Cu2Al3 (Immm), (001) surface, 13.9 Å film | EAM (force field) | surface energy σ: 1.35 J/m2
Li3GaAl2O6 (C2/m) | DFT (PBEsol) | unit cell dimension a: 9.656 Å | b lattice parameter: 2.839 Å | length of lattice vector c: 8.122 Å
BP (P63/mmc, #194), sheet, number of layers: 2 | rVV10 | average nearest-neighbor distance: 1.858 Å | vertical distance between the top and bottom atoms: 3.741 Å | average layer-to-layer distance: 3.741 Å
Ti6CN5 (Cmmm) | SevenNet-0 (machine-learned potential) | GH: 154.5 GPa | Young's modulus (Voigt–Reuss–Hill average): 390.8 GPa
CaF6MgRb2 (Fm-3m, #225) | LAK (remark: doubtful: the cell and its end members may not have kept one structure) | enthalpy of mixing ΔH_mix from the Pm-3m end members MgRbF3 and CaRbF3: -18.79 meV/atom
A-type O3Y2(0001) surface (P-3m1, #164), film thickness 17.7 Å | PET-OMAD-S (machine-learned potential) | surface energy σ: 0.86 J/m2; vs lab value: O3Y2 (cubic, Ia-3): mean surface energy 1.66 J/m² (surface enthalpy)
Si-I(001) surface, 13.6 Å slab, dangling bonds saturated with H | DFT (PBE) | calculated band-gap energy: 1.02 eV; vs lab value: bulk Si (diamond cubic, Fd-3m): band gap 1.1 eV
Fe4O12SeTe (Cmmm, #65) | DFT (PBEsol) | average bond length from Se to its 6 closest atoms: 1.945 Å
α-Bi2Pd(001) surface (C2/m, #12), film thickness 11.2 Å | r2SCAN meta-GGA (remark: doubtful: it includes the strain energy of another functional's geometry) | surface energy σ: 0.40 J/m2
ordered Mg2Si0.5Ge0.5(11-20) surface (R-3m, #166), film thickness 9.0 Å | DFT (PBE) (remark: doubtful: it includes the strain energy of another functional's geometry) | surface energy σ: 0.77 J/m2
CrZrO3 (Pnma), N substituting for O (2-fold site), 4.17% N | DFT (PBEsol) (remark: not the ground state) | M_tot per cell: 30.95 Bohr magnetons | maximum local spin moment: 2.858 Bohr magnetons
ordered Ge0.5625Si0.4375 (P3m1, #156) | DFT (PBE) (remark: doubtful: the k-points may have missed a band edge, or a crossing of bands) | calculated width of the largest electronic gap close to EF: 0.232 eV | calculated occupied-unoccupied gap: 0.232 eV